Compound; Space group; Case; Functional; Remark; Result; measured
FeCoNi2; Pmm2; +2.4% biaxial strain in the (010) plane; GGA-PBEsol; doubtful; E(ε) − E(0) 9.850 meV/atom; -
LuScTa2Se8; Cm, No. 8; under biaxial strain of -3% in the (010) plane; GGA-PBE; -; effective mass of electrons 0.38 m0; -
HfSiO4 (hafnium silicate); Cmmm, No. 65; -; GGA-PBE; -; theoretical energy gap 1.94 eV; HfSiO4 (amorphous): band gap 6.0 eV
ordered Ga0.5Al0.5N; P3m1, No. 156; under biaxial strain of -0.5% in the (0001) plane; GGA-PBEsol; -; "length of lattice vector a 3.132 Å; lattice constant c 10.21 Å; ρ_calc 4.774 g/cc; average nearest-neighbor distance ⟨dNN⟩ 1.908 Å; minimum first-shell distance around Ga 1.925 Å; maximum distance from Ga to its first-shell neighbors 1.962 Å"; -
RuPdSn8; I-4c2; -; GGA-PBEsol; -; "ρ_calc 8.382 g/cc; average nearest-neighbor distance ⟨dNN⟩ 2.747 Å; length of lattice vector a 6.315 Å; lattice constant c 22.99 Å; average distance from the Pd site to its 8 nearest neighbors 2.767 Å"; -
ZnCdSSe; Pm; -1% uniaxial strain along [010]; PET-OMAD-S+D3(BJ) (machine-learned potential); -; mean atomic volume 22.6 A^3/atom; -
ordered Zr0.5Ti0.5Si2; F222, No. 22; under biaxial strain of -0.8% in the (010) plane; optB86b-vdW; -; mean atomic volume 15.2 A^3/atom; -
delta1-molybdenum mononitride; -; -1% uniaxial deformation along [1-100]; PET-MAD-S 1.6 (machine-learned potential); -; lowest q = 0 optical phonon frequency ν_opt (minus sign if imaginary) 302.2 cm⁻¹; -
ZrTiO4; P-4m2; at 3 GPa; GW (G0W0 from PBE); -; theoretical direct gap Eg,dir 3.962 eV; ZrTiO4 (alloy, Pbcn) at ambient pressure: band gap 3.65 eV (diffuse reflectance at room temperature)
SiO2 (silica); Pna21, No. 33; +3.6% uniaxial deformation along [001]; non-SCC DFTB (tight binding); -; "E(ε) − E(0) 4.142 meV/atom; uniaxial normal stress (compression negative) 2.656 GPa"; -
Na2VMoO4; C2/m, No. 12; -; GGA-PBEsol; doubtful; "length of lattice vector a 11.44 Å; length of lattice vector b 2.875 Å; lattice constant c 4.972 Å; ρ_calc 5.268 g/cc; average nearest-neighbor distance ⟨dNN⟩ 2.109 Å; conventional unit-cell parameter β 98.09 deg"; -
TiRh; P4/nmm, No. 129; -; GGA-PBEsol; -; "ρ_calc 8.357 g/cc; average nearest-neighbor distance ⟨dNN⟩ 2.504 Å; length of lattice vector a 3.214 Å; lattice constant c 5.802 Å; average distance from the Rh site to its 9 nearest neighbors 2.733 Å"; TiRh (phase not stated): density 8.31 g/cm³
Li8ZrO6; R-3, No. 148; under an applied pressure of 9 GPa; LDA; -; theoretical energy gap 5.09 eV; -
RuCo2PdSi8; P4/mmm, No. 123; under an applied pressure of 4 GPa; vdW-DF; -; density of states N(E) averaged over approximately EF ± 0.4 eV 0.321 states/eV per atom; -
Al4PSbAs2; I-4, No. 82; under biaxial strain of +2.4% in the (110) plane; r²SCAN; -; strain perpendicular to the (110) plane -1.264 %; -
ordered Ge1.5Sn1.5N4; R-3m, No. 166; under biaxial strain of -2% in the (11-20) plane; rSCAN; -; directionally averaged hole effective mass (harmonic mean) 0.696 m0; -